First-principles data

According to hybrid DFT (HSE06), ZrRu$_{2}$Si (space group Fm$\bar{3}$m) (same cell size and shape as TiRu$_{2}$Si) has a computed smallest valence-to-conduction band gap at the same k-point of 1.212 eV.

At the hybrid DFT (HSE06) level, AcAg$_{2}$BSe$_{3}$S (space group P1) shows a computed smallest valence-to-conduction band gap at the same k-point of 1.176 eV.

At the hybrid DFT (HSE06) level, GeSi7 (space group Cm) (-1.6% biaxial strain in the (001) plane) shows a computed smallest valence-to-conduction band gap at the same k-point of 1.504 eV, a strain energy per atom of 6.677 meV atom⁻¹ and an average in-plane stress (tensile positive) of -3.331 GPa.

At the hybrid DFT (HSE06) level, Ga$_{4}$BAs$_{5}$ (space group R3m) (-1% uniaxial strain parallel to [11$\bar{2}$0]) shows a computed smallest valence-to-conduction band gap at the same k-point of 0.613 eV, a strain energy per atom of 0.880 meV atom⁻¹ and an applied uniaxial stress (σ > 0 for tension) of -1.345 GPa.

At the revM11 level, Ag$_{2}$HgBr$_{2}$I$_{2}$ (space group P1) (+0.75% (010) biaxial strain) shows a computed smallest valence-to-conduction band gap at the same k-point of 6.689 eV.

According to HISS, InGaAl3P5 (space group Imm2) (-0.5% biaxial strain in the (001) plane) has a computed smallest valence-to-conduction band gap at the same k-point of 2.633 eV.

According to DFT (LDA), ordered GaAs$_{0.8}$Sb$_{0.2}$ (space group Imm2) (remark: doubtful: the gap is so narrow that the bands may be crossed or inverted) has a computed smallest valence-to-conduction band gap at the same k-point of 0.124 eV.

At the CAM-B3LYP level, KLiO2 (space group P63/mmc) shows a computed smallest valence-to-conduction band gap at the same k-point of 6.692 eV.

In the lab, MoO3 (orthorhombic alpha-MoO3, Pnma) shows a smallest direct gap of 3.2 eV (nanostructure, diffuse reflectance spectroscopy). According to rev-vdW-DF2, beta′-MoO$_{3}$ (space group P2$_{1}$/c) (+2% (001) biaxial strain) has a computed smallest valence-to-conduction band gap at the same k-point of 1.228 eV.

At the WC level, BeGaAlTe$_{4}$ (space group I$\bar{4}$) (+1.6% (001) biaxial strain) shows a computed smallest valence-to-conduction band gap at the same k-point of 1.752 eV.

According to rSCAN, HgSnF$_{6}$ (space group R$\bar{3}$) has a computed smallest valence-to-conduction band gap at the same k-point of 3.143 eV.

Experiment gives unstrained CdSe (hexagonal, P63mc) a band gap of 1.74 eV. According to hybrid DFT (HSE06), wurtzite CdSe (+1% (10$\bar{1}$0) biaxial strain) has a computed smallest valence-to-conduction band gap at the same k-point of 1.497 eV.